DFT results

Task: estimate the GGA-PBEsol result for GaAl2 (I4/mmm, tetragonal) (2.5 GPa) (remark: without LO-TO splitting).
Answer: highest Γ-point phonon frequency 294 1/cm

Q: What does MACE-MPA-0 (machine-learned potential) give for BeZnSeTe (P3m1, trigonal)?
A: The Hill shear modulus is 26.55 GPa, the VRH Young's modulus is 69.01 GPa, the elastic stiffness constant C11 is 88.85 GPa, the elastic stiffness constant C12 is 44.69 GPa, the elastic stiffness constant C13 is 31.91 GPa and the elastic stiffness constant C33 is 123.2 GPa.

Q: What does PBE+D3(BJ) give for WMoS3Te (Imm2, orthorhombic)?
A: The lattice constant a is 3.235 Å, the b is 25.67 Å, the cell length c is 5.558 Å, the density is 7.248 g/cc, the mean nearest-neighbor separation is 2.455 Å and the shortest Mo nearest-neighbour distance is 2.407 Å.

Task: estimate the r2SCAN+rVV10 result for rock-salt ZnO (Fm-3m).
Answer: atomic volume 10 Å^3/atom
In the lab, ZnO (P63mc) shows a volume of 11.80 Å³/atom (diffraction).